Calculated properties

| Formula | Space group | lab value | Theory | Result |
|---|---|---|---|---|
| As2S3O12 | P21/c | - | r2SCAN+rVV10 | band gap pressure coefficient -55.0 meV/GPa; calculated slope of E_g versus the natural logarithm of volume 1.11 eV; calculated change in the smallest direct energy gap per unit volumetric strain 1.15 eV; hydrostatic bulk modulus 20.1 GPa |
| LaFeIrO6 | P312 | - | r2SCAN+U | band gap pressure coefficient -6.5 meV/GPa; calculated slope of E_g versus the natural logarithm of volume 0.88 eV; calculated change in the smallest direct energy gap per unit volumetric strain 1.55 eV; slope of ln(magnetic moment) vs. ln(volume) 0.23; hydrostatic bulk modulus 135 GPa |
| Sr3CaPtO6 | R-3c | - | r2SCAN | band gap pressure coefficient 13.3 meV/GPa; calculated slope of E_g versus the natural logarithm of volume -1.49 eV; calculated change in the smallest direct energy gap per unit volumetric strain -1.26 eV; hydrostatic bulk modulus 112 GPa |
| TiSnGeO6 | P-31c | - | r2SCAN | band gap pressure coefficient 20.3 meV/GPa; calculated slope of E_g versus the natural logarithm of volume -4.50 eV; calculated change in the smallest direct energy gap per unit volumetric strain -5.04 eV; hydrostatic bulk modulus 222 GPa |
| AgPdO2 | C2/m | - | r2SCAN | band gap pressure coefficient -46.4 meV/GPa; calculated slope of E_g versus the natural logarithm of volume 2.19 eV; calculated change in the smallest direct energy gap per unit volumetric strain -1.00 eV; hydrostatic bulk modulus 47.2 GPa |
| NaCrSi2O6 | C2/c | bulk modulus 127.5 GPa (single crystal, single-crystal X-ray P-V data to 9.28 GPa) | r2SCAN+U | band gap pressure coefficient 36.6 meV/GPa; calculated slope of E_g versus the natural logarithm of volume -4.80 eV; calculated change in the smallest direct energy gap per unit volumetric strain -4.07 eV; slope of ln(magnetic moment) vs. ln(volume) 0.10; hydrostatic bulk modulus 131 GPa |
| Cu2SnS2 | Pm | - | r2SCAN | band gap pressure coefficient -1.3 meV/GPa; calculated slope of E_g versus the natural logarithm of volume 0.05 eV; hydrostatic bulk modulus 35.7 GPa |
| Ca2HfO4 | Pbca | - | r2SCAN | band gap pressure coefficient 12.0 meV/GPa; calculated slope of E_g versus the natural logarithm of volume -1.64 eV; calculated change in the smallest direct energy gap per unit volumetric strain -1.56 eV; hydrostatic bulk modulus 136 GPa |
| K2LiInAs2 | Cmce | - | r2SCAN+rVV10 | band gap pressure coefficient 111 meV/GPa; calculated slope of E_g versus the natural logarithm of volume -3.25 eV; calculated change in the smallest direct energy gap per unit volumetric strain -3.53 eV; hydrostatic bulk modulus 29.2 GPa |
| Co3Cr(PO4)4 | Pm | - | r2SCAN+U | band gap pressure coefficient 2.9 meV/GPa; calculated slope of E_g versus the natural logarithm of volume -0.20 eV; calculated change in the smallest direct energy gap per unit volumetric strain -1.33 eV; slope of ln(magnetic moment) vs. ln(volume) 0.04; hydrostatic bulk modulus 68.9 GPa |
| CoGaF5 | C2/c | - | r2SCAN+U | band gap pressure coefficient 23.9 meV/GPa; calculated slope of E_g versus the natural logarithm of volume -1.95 eV; calculated change in the smallest direct energy gap per unit volumetric strain -1.92 eV; slope of ln(magnetic moment) vs. ln(volume) 0.01; hydrostatic bulk modulus 81.7 GPa |
| FeGeSbO6 | P42nm | - | r2SCAN+U | band gap pressure coefficient 11.5 meV/GPa; calculated slope of E_g versus the natural logarithm of volume -2.53 eV; calculated change in the smallest direct energy gap per unit volumetric strain -2.50 eV; slope of ln(magnetic moment) vs. ln(volume) 0.02; hydrostatic bulk modulus 219 GPa |